Simulation summary

We ran DFT (PBEsol) on intermetallic Ta5Cr4Mo [No. 123] (in the unit cell of Ta5W4Mo) and found that its bulk modulus B0 is 149 GPa. When BaCu2O2 (barium copper oxide) [No. 141] (under uniaxial strain of -1% in the [100] direction) is calculated with rigid-ion Morse (force field), the E_strained − E_unstrained is 0.430 meV/atom and the tension-positive uniaxial stress is -0.871 GPa. We ran r2SCAN meta-GGA on gallium sesquisulfide (Ga2S3) [No. 109] (under uniaxial strain of -2% in the [001] direction) and found that its hole effective mass mh* harmonically averaged over directions is 0.680 m0, its E_strained − E_unstrained is 1.925 meV/atom and its tension-positive uniaxial stress is -1.110 GPa. We ran r2SCAN meta-GGA on intermetallic Al3PtAu2 [No. 123] and found that its theoretical density is 11.96 g/cc, its ⟨dNN⟩ is 2.698 Å, its a-axis lattice constant is 3.137 Å, its unit-cell edge length c is 9.448 Å and its avg. 1NN shell distance (Al site) is 2.855 Å. When Sc2Se2S [R3m] is calculated with HSE06 hybrid DFT, the electron effective mass m* is 0.63 m0. When Be1 Cd2 Se1 Te2 [No. 8] is calculated with r2SCAN meta-GGA, the ΔEf is -0.5 eV per atom. When Ag6Si [R-3m] is calculated with r2SCAN meta-GGA, the density of states within about 0.2 eV of the Fermi energy is 0.253 states/eV per atom. When F5 H2 N1 Te1 [No. 4] (under an applied pressure of 1.5 GPa) is calculated with rev-vdW-DF2, the volume is 11 A^3/atom. When F5 H2 N1 Te1 (P21) at ambient pressure is measured, the volume is 12.69 Å³/atom (160 K, diffraction). When CoNi3Ge2Si2 [Amm2] is calculated with MS2, the density of states within about 0.2 eV of the Fermi energy is 0.178 states/eV per atom. We ran r²SCAN+D3(BJ) on strontium boride (SrB6) [No. 221] (under uniaxial strain of -1.5% in the [110] direction) and found that its E_strained − E_unstrained is 1.873 meV/atom and its tension-positive uniaxial stress is -3.682 GPa. When Ba2 O7 Sb2 [No. 12] is calculated with HLE17, the calculated energy band gap is 2.9 eV. We ran r²SCAN+rVV10 on wolfram (W) [No. 227] (+2.25% (001) biaxial strain) and found that its calculated energy band gap is 0.0 eV. In the lab, unstrained W (Im-3m) shows a band gap of 0 eV (a metal, no gap). When Ge1 Si7 [No. 166] (+1.6% (0001) biaxial strain) is calculated with r2SCAN meta-GGA, the a-axis lattice constant is 4.982 Å, the unit-cell edge length c is 24.68 Å, the theoretical density is 2.528 g/cc, the ⟨dNN⟩ is 2.470 Å, the shortest center-to-vertex distance in the Si coordination polyhedron is 2.457 Å and the first-shell Si bond distance (max.) is 2.563 Å. We ran M05 on tetradymite-type Sb2SeTe2 ([1-100], [0001] shear strain component = +1.8%) and found that its calculated energy band gap is 1.1 eV. As measured, unstrained Sb2SeTe2 (R-3m) has a band gap of 0.34 eV (296 K, optical transmission). We ran rSCAN on bismuth monotelluride (BiTe) [No. 225] and found that its ΔEf is 0.0 eV per atom. Measurements on BiTe (P-3m1) find a formation enthalpy of -34 kJ/mol (298 K, EMF of concentration cells). We ran SCC-DFTB+LJ (tight binding) on C20H20S2 [No. 2] and found that its calculated smallest valence-to-conduction band gap at the same k-point is 2.765 eV. When Hf2WRu3Si3 (hafnium tungsten ruthenium silicide) [No. 38] is calculated with PET-OMat-S (machine-learned potential), the GH is 93.71 GPa, the modulus of elasticity (Hill average) is 245.0 GPa, the isotropic Poisson ratio (VRH) is 0.307, the longitudinal acoustic velocity (polycrystalline average) is 5.458 km/s, the polycrystalline transverse sound velocity is 2.880 km/s and the Debye temperature ΘD from the average sound velocity is 387.3 K. When Cu2 S1 Se3 Si1 Zn1 [No. 8] is calculated with PBEsol+U, the hole effective mass mh* harmonically averaged over directions is 0.320 m0. We ran rigid-ion Morse (force field) on calcium scandium oxide (CaSc2O4) [No. 62] ([100], [010] shear strain component = +3.6%) and found that its E_strained − E_unstrained is 3.467 meV/atom and its stress in shear is 2.596 GPa. We ran HSE06 hybrid DFT on NaCdPbSb (sodium cadmium lead antimonide) [No. 216] (remark: doubtful: it includes the strain energy of another functional's geometry) and found that its ΔEf is -0.1 eV per atom. When Hg5ZnSe5Te [P3] is calculated with PET-MAD-S 1.6 (machine-learned potential), the volume is 29 A^3/atom. We ran EAM (force field) on intermetallic Ti2CuAl [No. 11] (remark: doubtful: it relaxed to a cell whose proportions differ from the given one's by over 8%) and found that its volume is 16 A^3/atom. We ran MACE-MPA-0 (machine-learned potential) on Li5 O1 P1 [No. 123] (remark: doubtful: the cell is unstable against strain in DFT) and found that its elastic stiffness coefficient c11 is 83.54 GPa, its elastic stiffness coefficient c12 is 40.41 GPa, its elastic stiffness coefficient c13 is 41.81 GPa, its elastic stiffness coefficient c33 is 104.8 GPa and its elastic stiffness coefficient c44 is -30.40 GPa. When Bi2 O5 S1 [No. 8] (under an applied pressure of 5 GPa) is calculated with DFT (PBEsol) (remark: doubtful: it relaxed to a cell whose proportions differ from the given one's by over 8%), the volume is 13 A^3/atom. We ran DFT (PBEsol) on C2 Cr1 Hf4 N3 [No. 107] (remark: not the ground state) and found that its density of states within about 0.2 eV of the Fermi energy is 0.383 states/eV per atom, its electron spin polarization in an energy window around EF is 32.76 % and its largest local magnetic moment (spin contribution) is 1.919 μB. We ran HSE12s on As3 P2 Sb1 Sc3 Ti3 [No. 8] (in the unit cell of Y3Sc3P2As3Sb) and found that its density of states within about 0.4 eV of the Fermi energy is 0.385 states/eV per atom. We ran HSE06 hybrid DFT on CsTaI6 (cesium tantalum iodide) [No. 12] and found that its calculated smallest valence-to-conduction band gap at the same k-point is 1.934 eV. When intermetallic Mo6NiGa [No. 200] is calculated with SevenNet-0 (machine-learned potential), the longitudinal acoustic velocity (polycrystalline average) is 6.258 km/s, the polycrystalline transverse sound velocity is 3.117 km/s and the Debye temperature ΘD from the average sound velocity is 420.3 K. When Hf3Ru4N7 [C2/m] is calculated with HSE06 hybrid DFT, the volume is 10 A^3/atom. When MnAuSe4 (manganese gold selenide) [No. 10] (↑↑ spin arrangement) is calculated with r2SCAN meta-GGA, the magnetic moment per atom is 0.7 μB/atom. When Ga2 Se1 Te1 [No. 156] is calculated with rev-vdW-DF2 (remark: doubtful: the gap is so narrow that the bands may be inverted), the electron effective mass m* is 0.06 m0. We ran PBE0 on Cl4 H1 Na5 [No. 139] and found that its calculated smallest valence-to-conduction band gap at the same k-point is 6.471 eV.